Task: estimate the LDA result for h-MgO (space group P63/mmc) (at 8 GPa) (remark: without LO-TO splitting).
Answer: highest Γ-point phonon frequency 598 cm-1
In the lab, MgO (rocksalt, Fm-3m) at ambient pressure shows a highest zone-centre phonon of 396 cm⁻¹ (single crystal, 300 K, infrared spectroscopic ellipsometry).